In the lab, unstrained TeO2 (alpha-TeO2 (paratellurite), P41212) shows a smallest direct gap of 3.79 eV (powder, diffuse reflectance spectroscopy).
Task: estimate the HSE06 hybrid DFT result for TeO2 [C2] (-3% biaxial strain in the (100) plane).
Answer: calculated smallest direct gap 4.465 eV

Q: What does vdW-DF3-opt1 give for PbMgBiH [P4/nmm, #129] (at the lattice parameters of BaMgBiH)?
A: The density of states within about 0.2 eV of the Fermi level is 0.114 states/eV per atom.

Q: What does RPA@r²SCAN give for V2Ni2PtPd [Pmm2, #25]?
A: The energy of mixing from V2Pt3Pd and V2Ni3Pd in the Pmm2 structure is -15.06 meV/atom.

Q: What does PET-OMat-S (machine-learned potential) give for In4GaP4As [Imm2]?
A: The bulk modulus is 59 GPa.

Task: estimate the DFT (PBEsol) result for Zn3InO4 [I-42m, #121] (remark: without LO-TO splitting).
Answer: highest zone-center phonon 466 cm⁻¹

Task: estimate the r2SCAN meta-GGA result for Ni6Ga4AlSn [I4/mmm, #139].
Answer: density 8.622 g/cm³, mean distance to the nearest neighbour 2.494 Å, lattice constant a 4.141 Å, lattice constant c 17.45 Å and mean distance from the Sn site to its 14 nearest neighbours 2.758 Å

Q: What does DFT (PBEsol) give for NbIrCo2 [P4/mmm] (+0.8% biaxial strain in the (110) plane) (remark: without LO-TO splitting)?
A: The highest zone-center phonon is 234 cm⁻¹.

Task: estimate the DFT (PBEsol) result for Zr3TiBi2P2 [P3m1, #156].
Answer: elastic constant C33 184.4 GPa, elastic constant C44 106.9 GPa, Poisson's ratio (Hill average) 0.262, longitudinal speed of sound in a polycrystal 5.012 km/s, transverse speed of sound in a polycrystal 2.848 km/s and elastic Debye temperature 344.1 K

Q: What does r2SCAN meta-GGA give for Sc2Se2O6ClF [Pm, #6]?
A: The formation energy is -2.22 eV per atom.

Experiment gives PbSe (rocksalt, Fm-3m) at ambient pressure a smallest direct gap of 0.29 eV (300 K).
Task: estimate the r2SCAN meta-GGA result for PbSe [P2_1/m, #11] (at 1.5 gigapascals).
Answer: calculated smallest direct gap 0.613 eV

Task: estimate the optB86b-vdW result for Bi3SbSe4Te2 [Cm, #8] (remark: doubtful: it includes the strain energy of another functional's geometry).
Answer: energy of mixing from Sb2Se2Te and Bi2Se2Te in the R3m structure 6.146 meV/atom

Task: estimate the B1WC result for Bi2O2S [Pnnm, #58] (at 8 gigapascals).
Answer: calculated band gap 1.54 eV

Task: estimate the DFT (PBEsol) result for Sr2MgS3 [P-3m1].
Answer: lowest optical phonon at the zone centre (negative if imaginary) 90.99 cm⁻¹, mean electronic relative permittivity 5.235, long-wavelength refractive index (mean over directions) 2.288 and birefringence (extraordinary less ordinary index) 0.007

Q: What does rVV10 give for 3R-NbS2 [R3m]?
A: The density of states within about 0.2 eV of the Fermi level is 0.995 states/eV per atom and the mean Fermi velocity is 2.064 10⁵ m/s.

Q: What does HSE06 hybrid DFT give for MoIn2SbO8 [Cmmm, #65] (remark: not the ground state)?
A: The formation energy is -1.65 eV per atom.

Task: estimate the MACE-MPA-0 (machine-learned potential) result for Li5Ag [P-62m].
Answer: lowest optical phonon at the zone centre (negative if imaginary) 117.1 cm⁻¹